Na2OsO4 (P-62m): calculated and measured properties

Lattice constant c: measured: 3.157 Å (hexagonal, powder, 300 K, synchrotron XRD) | calculated: DFT (PBE) 3.198 Å
Lattice constant a: measured: 9.613 Å (hexagonal, powder, 300 K, synchrotron XRD) | calculated: DFT (PBE) 9.696 Å